Q: What does DFT (r2SCAN) give for RhCuGa2 (space group Fm-3m)?
A: The V/N is 13.4 Å³/atom.

Task: estimate the DFT (r2SCAN) result for Mg6Zr2C (space group R-3m).
Answer: V/N 21.3 Å³/atom

Task: estimate the DFT (r2SCAN) result for Ti5CuAu2 (space group P4/mmm).
Answer: V/N 16.4 Å³/atom

Task: estimate the hybrid DFT (HSE06) result for RbHgF3 (space group Pnma).
Answer: V/N 18.6 Å³/atom
In the lab, RbHgF3 (Pm-3m) shows a volume of 17.86 Å³/atom (diffraction).

Q: What does r²SCAN+rVV10 give for HgBe3Te4 (space group P-43m)?
A: The V/N is 25.3 Å³/atom.

Task: estimate the r²SCAN+U result for La12Ni8O27 (space group Cm).
Answer: V/N 13.1 Å³/atom

Task: estimate the r²SCAN+D4 result for dehydroxylated pyrophyllite (Al2Si4O11).
Answer: V/N 12.8 Å³/atom
In the lab, Al2Si4O11 (P-1) shows a volume of 13.02 Å³/atom (diffraction).

Task: estimate the DFT (r2SCAN) result for barium orthotellurate (space group P2_1/c).
Answer: V/N 17.1 Å³/atom

Q: What does r²SCAN+rVV10 give for TlBO3 (space group Pnma)?
A: The V/N is 10.7 Å³/atom.

Q: What does DFT (r2SCAN) give for Cd7Te6S (space group R3m)?
A: The V/N is 33.8 Å³/atom.

Q: What does DFT (r2SCAN) give for MgV2Si4O10F2 (space group C2/m)?
A: The V/N is 12.2 Å³/atom.

Q: What does DFT (r2SCAN) give for BaAu4In4 (space group P4_2/nmc)?
A: The V/N is 24.6 Å³/atom.

Task: estimate the DFT (r2SCAN) result for Cu7O4 (space group R-3m).
Answer: V/N 13.4 Å³/atom

Q: What does r²SCAN+rVV10 give for RaAc11Sb4Te8 (space group P4/mmm)?
A: The V/N is 38.3 Å³/atom.

Q: What does r²SCAN+rVV10 give for KInTe2 (space group I-42d)?
A: The V/N is 38.9 Å³/atom.
In the lab, KInTe2 (I4/mcm) shows a volume of 33.53 Å³/atom (diffraction).

Task: estimate the r²SCANh result for diboron trioxide (space group P-4).
Answer: V/N 12.7 Å³/atom
When B2O3 (P3121) is measured, the volume is 9.05 Å³/atom (diffraction).